Q: What does DFT-LDA give for a nanosheet of Pt₃SSe₅?
A: The computed minimum vertical band gap is 1.389 eV.

When C (Fd-3m) is measured, the volume is 5.67 Å³/atom (313 K, diffraction).
Task: estimate the r²SCAN result for cubic diamond (C).
Answer: volume per atom 5.6 Å3/atom